DFT results

formula; symmetry; case; experiment; theory; remark; result
Al2PSb; P-4m2, #115; uniaxially strained by +1% along [100]; -; GW (G0W0 from PBE); -; computed VBM–CBM gap 1.18 eV
BInN2; I-42d, #122; -; -; PET-OMAD-S (machine-learned potential); -; ΔHf -0.39 eV/atom
TiRu2Ga; P4/mmm, #123; at the lattice parameters of TiRu2Al; -; PBEsol; -; "mean nearest-neighbor separation 2.606 Å; average of the 8 shortest interatomic distances from the Ga site 2.606 Å"
MoCoRhCu; I-4m2; -; -; PET-OMat-S (machine-learned potential); -; lowest zone-center optical phonon frequency (negative if imaginary) 145.2 cm^-1
B1 ZnO; -; -; ZnO (hexagonal, P63mc): formation enthalpy = -350.5 kJ/mol (298 K); PBEsol; -; ΔHf -1.38 eV/atom
NaNbS2; P63/mmc, #194; uniaxially strained by -1.5% along [0001]; -; PBE0@PBE; -; computed VBM–CBM gap 1.66 eV
wurtzite BeO; P63mc; -0.5% biaxial strain in the (0001) plane; unstrained BeO (P63mc): band gap = 10.4 eV; GW (G0W0 from PBEsol); -; computed minimum direct band gap 10.51 eV
γ-TiAl; -; at 2 GPa; TiAl (γ, P4/mmm) at ambient pressure: Poisson's ratio = 0.238; PBEsol; -; "C13 99.13 GPa; C33 182.7 GPa; C44 126.1 GPa; νH 0.260; longitudinal sound velocity vl (polycrystalline) 7.507 km s⁻¹; transverse acoustic velocity vT in polycrystalline form 4.273 km s⁻¹"
Al3NP2; P3m1, #156; -; -; PBEsol+D3(BJ); -; compression modulus 104 GPa
B2AlSb3; I-4m2, #119; -; -; PET-MAD-S 1.6+D3(BJ) (machine-learned potential); -; mean atomic volume 21.2 A^3/atom
cubic BAs; F-43m, #216; +2.4% biaxial strain parallel to (001); unstrained BAs (F-43m): volume = 13.63 Å³/atom (diffraction); PBEsol; -; mean atomic volume 14.1 A^3/atom
niningerite (MgS); -; -; -; PBEsol; -; hole effective mass (harmonic mean over directions) 0.484 m0
α-Mg; -; -; bulk modulus = 34.6 GPa (single crystal, from single-crystal elastic constants); r²SCAN; -; compression modulus 40 GPa
WNbAlC; P-6m2, #187; -; -; PBEsol; -; resistivity ρ at 300 K 19.8 μΩ cm
NiCuAl2; P4/mmm, #123; -; -; PET-OMat-S (machine-learned potential); without LO-TO splitting; top zone-centre optical mode 337 cm^-1
O3-NaCoO2; -; -; -; PBEsol; -; hole effective mass (harmonic mean over directions) 4.268 m0
rutile SnO2; -; -; electron mass = 0.3 m_e (density-of-states); revPBE+D3; doubtful: the gap is so narrow that the bands may be inverted; average electron effective mass 0.13 m0
BaAlGeH; P3m1, #156; -; -; PBEsol; -; computed VBM–CBM gap 0.68 eV
ScInN2; P-4m2, #115; +1% biaxial strain parallel to (001); -; rSCAN; -; "hole effective mass (harmonic mean over directions) 1.180 m0; strain-induced change in total energy 0.949 meV per atom; mean biaxial stress (tension positive) 1.244 GPa"
KLaO2; R-3m, #166; -; -; TPSS; -; computed minimum direct band gap 4.042 eV
2H-SiC; P63mc, #186; -1.5% biaxial strain parallel to (10-10); unstrained SiC (P63mc): volume = 10.34 Å³/atom (diffraction); GFN1-xTB (tight binding); -; mean atomic volume 11.1 A^3/atom
ScNi2Al; Fm-3m, #225; -; -; PBEsol; -; mean atomic volume 13.4 A^3/atom
Ca4TeSe3; Pm-3m; -; -; PBEsol; -; mean atomic volume 26.8 A^3/atom
hcp Cd; -; -; resistivity = 6.8 μΩ cm (hcp); PBEsol; doubtful: the k-mesh, or the interpolation on it, may be too coarse; resistivity ρ at 300 K 8.2 μΩ cm
LiAlGe; P4/nmm, #129; -; -; PET-OMat-S (machine-learned potential); without LO-TO splitting; top zone-centre optical mode 330 cm^-1
B1 BaTe; -; uniaxially strained by +1.5% along [110]; -; PBEsol; doubtful; average electron effective mass 0.35 m0
HfCu2In; Fm-3m, #225; -; -; PBEsol; -; mean atomic volume 15.7 A^3/atom
B2AlAs3; I-4m2, #119; -; -; PBEsol; without LO-TO splitting; top zone-centre optical mode 648 cm^-1
AlNbCO; P3m1, #156; at the lattice parameters of AlNbCN; -; vdW-DF-C09; -; computed VBM–CBM gap 0.00 eV
Ti3ZrN4; P-6m2; -; -; optB88-vdW; -; DOS within ~0.2 eV of EF 0.359 states/eV per atom
InAl2P2As; I-4m2, #119; -; -; PBEsol; -; "transverse acoustic velocity vT in polycrystalline form 3.234 km s⁻¹; Debye temperature from elastic wave velocities 378.3 K"
hexagonal Na3P; P63/mmc; +2% biaxial strain in the (0001) plane; -; PBEsol+D3(BJ); -; "strain-induced change in total energy 4.338 meV per atom; mean biaxial stress (tension positive) 1.551 GPa"